When Ag3Hg2AsI4 in I-4m2 is calculated with r2SCAN meta-GGA, the volume is 35.1 Å³ per atom.

We ran r2SCAN+U on Na2VO3 in Cmc21 and found that its formation energy is -2.28 eV per atom.

We ran r2SCANh, of the electrons alone, at long wavelengths on ordered ZnTe<sub>0.5</sub>S<sub>0.5</sub> in I-42d and found that its birefringence is 0.013 and its refractive index is 2.531.

We ran r2SCAN meta-GGA on LuSc<sub>6</sub>Se<sub>8</sub> in Fm-3m and found that its density is 5.50 g/cm³, its energy above competing phases is 9 meV/atom, its cohesive energy is 5.16 eV/atom and its states at Fermi level is 0.44 per eV per atom.

We ran HSE06 hybrid DFT on Sn7GeO16 in Immm and found that its volume is 11.7 Å³ per atom.

When SrZnAl<sub>3</sub> in I4mm is calculated with r2SCAN meta-GGA, the volume is 21.0 Å³ per atom.

We ran HSE06+D3 on SnGeO<sub>3</sub> in R-3 and found that its net magnetic moment is 0.00 μB per atom.

When InTh<sub>4</sub>S<sub>3</sub> in Pm-3m is calculated with r2SCAN meta-GGA, the formation energy is -1.48 eV per atom.

We ran r2SCAN meta-GGA on Cs<sub>2</sub>PbGe in I-4c2 and found that its bulk modulus is 12 GPa.

We ran HSE06 hybrid DFT on SnGe<sub>4</sub>Si<sub>2</sub> in P-1 (temperature: 300) and found that its lattice thermal conductivity in its best direction at 300 K by the Boltzmann equation in HSE06 is 27.08 W/(m K), its mean lattice thermal conductivity with one isotope of each element at 300 K by the Boltzmann equation in HSE06 is 28.45 W/(m K), its share of the heat-carrying phonons' scattering that is by four-phonon collisions at 300 K by the Boltzmann equation in HSE06 is 6.4 %, its free path beyond which half of the heat is carried at 300 K by the Boltzmann equation in HSE06 is 655.4 nm, its lattice thermal conductivity along a at 300 K by the Boltzmann equation in HSE06 is 26.40 W/(m K) and its lattice thermal conductivity along b at 300 K by the Boltzmann equation in HSE06 is 25.77 W/(m K).

We ran r2SCAN meta-GGA on Y<sub>10</sub>AuP<sub>5</sub>S<sub>4</sub> in P4/mmm and found that its formation energy is -1.95 eV per atom.

When stibnite-type Bi<sub>2</sub>S<sub>3</sub> (carriers: electrons) is calculated with HSE06 hybrid DFT, the least vertical distance from the electrons' band to the next, near its edge, in HSE06 is 0.23 eV, the least vertical distance from the electrons' band to the next, near its edge, in HSE06, up to 5 eV is 0.23 eV and the mean electron mass within the layers in HSE06 is 0.73 mₑ.

When wurtzite AlAs is calculated with r2SCAN+rVV10, the volume is 22.7 Å³ per atom. Experimentally, AlAs (F-43m) has a volume of 22.67 Å³/atom (diffraction).

We ran Boltzmann equation in PET-MAD, on a structure that the potential relaxed and DFT didn't on Tl<sub>2</sub>Ag<sub>2</sub>Mo<sub>9</sub>Se<sub>11</sub> in C2/c (temperature: 300) and found that its mean lattice thermal conductivity at 300 K by the Boltzmann equation in a learned potential is 0.28 W/(m K), its lattice thermal conductivity in its best direction at 300 K by the Boltzmann equation in a learned potential is 0.35 W/(m K), its lattice thermal conductivity in its worst direction at 300 K by the Boltzmann equation in a learned potential is 0.23 W/(m K), its ratio of the best direction's lattice thermal conductivity to the worst's at 300 K by the Boltzmann equation in a learned potential is 1.49, its mean lattice thermal conductivity with one isotope of each element at 300 K by the Boltzmann equation in a learned potential is 0.28 W/(m K) and its mean width of the phonons, as a share of their frequency, at 300 K by the Boltzmann equation in a learned potential is 6.46 %.

We ran Boltzmann equation in PET-MAD, on a structure that the potential relaxed and DFT didn't on CuCoO<sub>2</sub> in R-3m (temperature: 300) and found that its mean lattice thermal conductivity at 300 K by the Boltzmann equation in a learned potential is 103.50 W/(m K), its lattice thermal conductivity in its best direction at 300 K by the Boltzmann equation in a learned potential is 108.61 W/(m K), its lattice thermal conductivity in its worst direction at 300 K by the Boltzmann equation in a learned potential is 100.94 W/(m K), its ratio of the best direction's lattice thermal conductivity to the worst's at 300 K by the Boltzmann equation in a learned potential is 1.08, its mean lattice thermal conductivity with one isotope of each element at 300 K by the Boltzmann equation in a learned potential is 106.11 W/(m K) and its mean width of the phonons, as a share of their frequency, at 300 K by the Boltzmann equation in a learned potential is 1.36 %.

We ran Meep, on r2SCAN with the gap of HSE06 on ReI<sub>3</sub> in R-3m and found that its wire-grid extinction ratio at 193 nm is 24.5 dB and its wire-grid transmittance at 193 nm is 29 %.